Simulation summary

| Compound | Symmetry | System | Functional | Remark | Result | experiment |
|---|---|---|---|---|---|---|
| In3AlAs4 | P3m1 | - | r²SCAN | - | mean atomic volume 27.0 Å3/atom | - |
| V3IrPt2 | C2/m | - | LDA | - | near-Fermi-level density of states (DOS, window half-width ≈ 0.2 eV) 0.761 states/eV per atom | - |
| GaPZr₂ | R3̄m, no. 166 | - | PBEsol | - | frequency of the lowest Γ-point optical mode (negative values denote imaginary frequencies) 159.3 cm⁻¹ | - |
| GeSeSnTe | P2₁/m, no. 11 | +1% axial strain in the [010] direction | DD-PBE0 | doubtful: the step to a band edge, which was taken from another method's bands, may not hold here | calculated Eg (direct) 0.668 eV | - |
| As₄Ba₃In₂ | C2/c, no. 15 | - | r²SCAN+D4 | - | electron band mass 0.19 m0 | - |
| SnS2 | R-3m | - | HSE06+D3(BJ) | without LO-TO splitting | highest phonon wavenumber at q = 0 (without LO–TO splitting) 377 cm⁻¹ | SnS2 (P-3m1): highest zone-centre phonon = 339 cm⁻¹ (single crystal, room-temperature far-infrared reflectivity) |
| Sn3SiGe4 | Cm | +3% uniaxial strain along [001], other dimensions held | PBEsol | - | frequency of the lowest Γ-point optical mode (negative values denote imaginary frequencies) 38.48 cm⁻¹ | - |
| Sr2HfSe4 | I4/mmm | - | HSE06 | - | ρ_calc 5.421 g/cm³; mean NN distance 2.708 Å; unit-cell edge length a 5.112 Å; lattice parameter c 15.70 Å; Sr-site bond length averaged over the 9 nearest neighbours 3.452 Å | - |
| Br₄GeNa₂ | Cmmm, no. 65 | - | HSE06 | - | mean atomic volume 30.4 Å3/atom | - |
| AlHf₄Pb | I422, no. 97 | - | LDA | without LO-TO splitting | highest phonon wavenumber at q = 0 (without LO–TO splitting) 381 cm⁻¹ | - |
| Br₆CaInNaSr | R3, no. 146 | - | MACE-MPA-0 (machine-learned potential) | without LO-TO splitting | highest phonon wavenumber at q = 0 (without LO–TO splitting) 169 cm⁻¹ | - |
| Pd₂Sn₂Sr | C2/m, no. 12 | - | r²SCAN | - | Sr-site bond length averaged over the 18 nearest neighbours 3.640 Å | - |
| BCd₂Cl₂CsO₃ | R32, no. 155 | - | MS1 | - | mean atomic volume 27.7 Å3/atom | - |
| Mn2CrSn | F-43m | - | HSE06 | without LO-TO splitting | highest phonon wavenumber at q = 0 (without LO–TO splitting) 196 cm⁻¹ | - |
| CsLi₂Sb | R3̄m, no. 166 | - | r²SCAN | - | formation energy from the elements -0.71 eV per atom | - |
| AlN₃Sc₂ | I4/mmm, no. 139 | - | PBE0 | - | calculated Eg (direct) 2.189 eV | - |